First-principles data

Compound & Space group & System & Method & Remark & Theoretical band gap E$_g$ [eV] & experiment \\
\hline
Cs2SbF5 & Cmcm & - & DFT (LDA) & - & 4.7 & - \\
SrPb2SiCl2 & C2/m & - & DFT-PBEsol & doubtful: it relaxed to a cell whose proportions differ from the given one's by over 8% & 0.0 & - \\
MnFeCoSi & F-43m & - & PBEsol+SOC & - & 0.0 & - \\
full-Heusler MnPd$_2$Ge & - & - & hybrid DFT (HSE06) & - & 0.0 & - \\
tetragonal NbZr$_2$Zn$_3$ & P4/mmm, no. 123 & - & DFT-PBEsol & - & 0.0 & - \\
orthorhombic Cd$_2$Pb$_3$S$_3$Se$_2$ & Imm2, no. 44 & - & HSEsol & - & 1.4 & - \\
hexagonal CdSnSSe & P-6m2, no. 187 & lattice fixed to that of CdPbSSe & DFT-PBEsol & - & 0.0 & - \\
tetragonal Pd$_2$PtSn & P4/mmm, no. 123 & -3% biaxial strain parallel to (001) & hybrid DFT (HSE06) & - & 0.0 & - \\
tetragonal SnCd$_4$Se$_5$ & I-4, no. 82 & +3% biaxial strain parallel to (001) & B3LYP & - & 2.2 & - \\
cubic Sr$_2$HgGe & Fm-3m, no. 225 & - & DFT (r2SCAN) & - & 0.2 & - \\
rhombohedral HfCoNiSi$_3$ & R3m, no. 160 & at 8 gigapascals & hybrid DFT (HSE06) & - & 0.0 & - \\
tetragonal Cu$_3$Te$_2$ & P4mm, no. 99 & - & DFT-PBEsol & - & 0.0 & - \\
tetragonal AgCuHgSnS$_4$ & I-4, no. 82 & - & B3LYP & - & 1.0 & - \\
monoclinic Al$_4$N$_3$P & Pm, no. 6 & - & TASK & - & 1.9 & - \\
orthorhombic PdRh$_2$ & Immm, no. 71 & - & HSE12s & - & 0.0 & - \\
In3Ga3Al2As8 & R3m & - & hybrid DFT (HSE06) & - & 0.8 & - \\
rhombohedral HgMg$_5$S$_4$Te$_2$ & R3, no. 146 & - & HISS & - & 2.7 & - \\
LaRh2In3 & P6/mmm & - & PBEsol+DMFT & - & 0.0 & - \\
VAu3 & P4/mmm & - & HISS & not the ground state; doubtful & 0.0 & - \\
trigonal Ce$_2$N$_2$Se & P-3m1, no. 164 & (0001) biaxial strain, ε$_∥$ = -3%, ε$_⊥$ = 0 & DD-r2SCANH & - & 1.7 & - \\
tetragonal CuAuZnGeS$_4$ & I-4, no. 82 & - & HISS & - & 2.2 & - \\
tetragonal TaMoNb$_4$W$_6$ & I4/mmm, no. 139 & - & LDA (VWN) & - & 0.0 & - \\
monoclinic Ba$_2$LaNbO$_6$ & C2/m, no. 12 & +2% strain along the [100] axis, no transverse cell relaxation & LC-ωPBE & - & 10.1 & - \\
Ba2BiNbO6 & R-3 & -2% biaxial strain in the (0001) plane & hybrid DFT (HSE06) & - & 3.1 & Ba2BiNbO6 (double perovskite, R-3): band gap 2.8 eV (film, 300 K, UV-vis-NIR absorption) \\